Crystal; Symmetry; Functional; Remark; Result; measured
Ca2CePuN4; P2/m; hybrid DFT (HSE06); -; calculated band gap 1.41 eV; -
orthorhombic CaGa; Pnma, No. 62; DFT (r2SCAN); -; "nearest neighbours (Ga–Ga) 2.58 Å; nearest neighbours (Ca–Ga) 3.14 Å"; -
orthorhombic CsSr2Br5; Immm, No. 71; r²SCAN+rVV10; -; "quadrupole coupling size (Sr) 15.7 MHz; highest NQR line (Sr) 2.58 MHz"; -
monoclinic V4Fe; C2/m, No. 12; DFT (r2SCAN); -; volume 12.7 Å³ per atom; -
Y2Pd6As3; P-62m; DFT (r2SCAN); metallic, and in good metals electrons carry most of the heat; "bulk over shear modulus 3.50; longitudinal sound speed 4.49 km/s; transverse sound speed 2.04 km/s; mean sound speed 2.30 km/s; Debye temperature 260 K; minimum lattice thermal conductivity 0.69 W/(m K)"; -
orthorhombic SrAl2O4 (strontium monoaluminate); Ama2, No. 40; hybrid DFT (HSE06); -; calculated band gap 5.56 eV; SrAl2O4 (P21): optical gap = 6.5 eV (onset of fundamental absorption in VUV spectra)
tetragonal Ba2CaAu4Ge3; P-4m2, No. 115; DFT (r2SCAN); -; "nearest neighbours (Au–Ge) 2.59 Å; nearest neighbours (Ca–Au) 2.89 Å; nearest neighbours (Ba–Au) 3.47 Å"; -
cubic Mg7Au; Fm-3m, No. 225; DFT (r2SCAN); -; "electrons per atom (filled shells, Au 5d) 9.8; band centre from the Fermi level (filled shells, Au 5d) -4.80 eV"; -
tetragonal MnZr(AsO4)2; I-4m2, No. 119; r²SCAN+U; -; "gap slope with pressure -19.9 meV/GPa; calculated gap slope with log volume 3.10 eV; calculated least direct gap slope with log volume 3.11 eV; log moment slope with log volume 0.05; hydrostatic bulk modulus 155 GPa"; -
monoclinic TiNb2Se6; C2/m, No. 12; r²SCAN+rVV10; -; mean interband ε2 from 800 to 2500 nm 16; -
PbCo2(AsO4)2; R-3; r²SCAN+U; -; hole mass (in the ab plane) 8.8 m_e; -
RbMnSeCl6; P1; r²SCAN+U+rVV10; -; "mean Bader charge (Rb) 0.88 e; mean Bader charge (Mn) 1.56 e; mean Bader charge (Se) 0.66 e; mean Bader charge (Cl) -0.52 e"; -
cubic CaAgZnIn; F-43m, No. 216; DFT (r2SCAN); -; "colour CIELAB (L*) 89; colour CIELAB (a*) 1; colour CIELAB (b*) 11; colour CIELAB (C*) 11"; -
orthorhombic NaUO2Br2; Amm2, No. 38; r²SCAN+U; -; "mean Bader charge (Na) 0.89 e; mean Bader charge (U) 2.81 e; mean Bader charge (O) -1.11 e; mean Bader charge (Br) -0.74 e"; -
rhombohedral Cs8Au4HBr3; R-3m, No. 166; r²SCAN+rVV10; -; "mean Bader charge (Cs) 0.80 e; mean Bader charge (Au) -0.78 e; mean Bader charge (H) -0.77 e; mean Bader charge (Br) -0.83 e"; -
hexagonal YRhIn; P-62m, No. 189; DFT (r2SCAN); -; "reflectance (450 nm) 53 %; reflectance (550 nm) 47 %; reflectance (633 nm) 45 %; reflectance (650 nm) 46 %"; -
monoclinic SeBr2Cl3F6; C2/m, No. 12; r²SCAN+rVV10; -; "electrons per atom (filled shells, Se 4p) 1.1; band centre from the Fermi level (filled shells, Se 4p) -9.78 eV; electrons per atom (filled shells, Br 4p) 4.6; band centre from the Fermi level (filled shells, Br 4p) -3.11 eV; electrons per atom (filled shells, Cl 3p) 5.1; band centre from the Fermi level (filled shells, Cl 3p) -2.56 eV"; -
orthorhombic CaRhPt; Imma, No. 74; DFT (r2SCAN); -; "mean Bader charge (Ca) 1.38 e; mean Bader charge (Rh) -0.52 e; mean Bader charge (Pt) -0.86 e"; -
triclinic Er6IrI10; P-1, No. 2; r²SCAN+rVV10; -; "elastic constant (C44) 14.4 GPa; elastic constant (C55) 14.0 GPa; elastic constant (C66) 14.2 GPa; elastic constant (C14) 0.4 GPa; elastic constant (C15) -0.1 GPa; elastic constant (C16) -0.4 GPa"; -
(CNS3Br)(AsF6); P-1; r²SCAN+rVV10; -; "field gradient Vzz (C) -1.17 ×10²¹ V/m²; field gradient's asymmetry (C) 0.02; field gradient Vzz (As) 2.28 ×10²¹ V/m²; field gradient's asymmetry (As) 0.12; quadrupole coupling size (As) 17.1 MHz; highest NQR line (As) 8.58 MHz"; -
orthorhombic LiAg3Cl6; Cmmm, No. 65; hybrid DFT (HSE06); -; calculated band gap 0.00 eV; -
tetragonal Ca2Pd3PtAs4; P-4m2, No. 115; DFT (r2SCAN); -; "unscreened plasma energy of free electrons 4.13 eV; least unscreened plasma energy over polarisations 3.08 eV; lowest plasmon 14.80 eV; plasmonic quality −ε1/ε2 at 633 nm 0.81; sunlight absorbed by an opaque piece 39 %; daylight through a 10 nm film 48 %"; -
RbYSiO4; P21/m; DFT (r2SCAN); -; "mean Bader charge (Rb) 0.88 e; mean Bader charge (Y) 2.26 e; mean Bader charge (Si) 3.28 e; mean Bader charge (O) -1.60 e"; -
monoclinic RbKTeSe4; Cm, No. 8; r²SCAN+rVV10; -; "electrons per atom (filled shells, Te 5p) 3.8; band centre from the valence band top (filled shells, Te 5p) -2.82 eV; electrons per atom (filled shells, Se 4p) 4.5; band centre from the valence band top (filled shells, Se 4p) -2.59 eV"; -
orthorhombic Sr4AgGa3; Pmm2, No. 25; DFT (r2SCAN); -; "field gradient Vzz (Ag) -9.79 ×10²¹ V/m²; field gradient's asymmetry (Ag) 0.40"; -
Mg2PdIn; P63/mmc; DFT (r2SCAN); -; "mean Bader basin volume (Mg) 7.5 Å³; mean Bader basin volume (Pd) 36.6 Å³; mean Bader basin volume (In) 27.7 Å³"; -
monoclinic Sr2MgPt2In3; Cm, No. 8; DFT (r2SCAN); -; "colour CIELAB (L*) 75; colour CIELAB (a*) 2; colour CIELAB (b*) -3; colour CIELAB (C*) 3"; -
cubic Rb2NaMoF6; Fm-3m, No. 225; GW (G0W0 from r²SCAN); -; "calculated least direct gap 6.50 eV; calculated band gap with spin-orbit coupling 6.27 eV; distance between the two spins' valence tops 4.82 eV; distance between the two spins' conduction bottoms 0.15 eV; quasiparticle weight at valence top 0.82; quasiparticle weight at conduction bottom 0.89"; -
monoclinic RbPbTaO4; P21/m, No. 11; r²SCAN + SOC; -; "valence spin splitting 0.00 meV; valence spin splitting coefficient α 0.00 eV Å; conduction spin splitting 0.00 meV; conduction spin splitting coefficient α 0.00 eV Å"; -
tetragonal SrPb3F8; I4/mmm, No. 139; DFT (r2SCAN); -; calculated band gap 5.11 eV; -
NaNp2F9; Pnma; r²SCAN shifted to the HSE06 gap; -; "onset of direct absorption at 1 per μm 3.85 eV; calculated onset above band gap 0.12 eV; onset of direct absorption at 10 per μm 4.19 eV; direct absorption at 589 nm 0.00 per μm; efficiency of an ideal solar cell 0.5 μm thick by direct absorption 0.2 %"; -
monoclinic Ca2BiInO6; P21/c, No. 14; DFT (r2SCAN); -; electron effective mass 0.53 electron masses; -